Simulation summary

1. tungsten sulfide WS2 (P63/mmc), 2D sheet, 1 layer: DFT-LDA valence band maximum below the vacuum level 5.90 eV [expt.: WS2 (R3m): ionisation energy 5.74 eV (film, 1 layer)]